Calculations on Sc4TaP5 in Immm, No. 71 with DFT (r2SCAN) yield a unit-cell parameter a of 3.707 angstrom, a b of 5.226 angstrom, a cell length c of 18.61 angstrom, a mass per unit volume of 4.750 g cm⁻³ and an average nearest-neighbor distance of 2.600 angstrom.
In experiments on CH3Cl3Sn (Pnma), a = 6.411, b = 9.564, c = 10.637 Å (293 K, diffraction, on the paper's own axes). Calculations on CH3Cl3Sn in Pnma, No. 62 with r2SCAN+D3(BJ) yield a unit-cell parameter a of 6.330 angstrom, a b of 9.586 angstrom, a cell length c of 10.28 angstrom, a mass per unit volume of 2.558 g cm⁻³, an average nearest-neighbor distance of 1.685 angstrom and a distance from tin to the closest atom in its first coordination shell of 2.116 angstrom.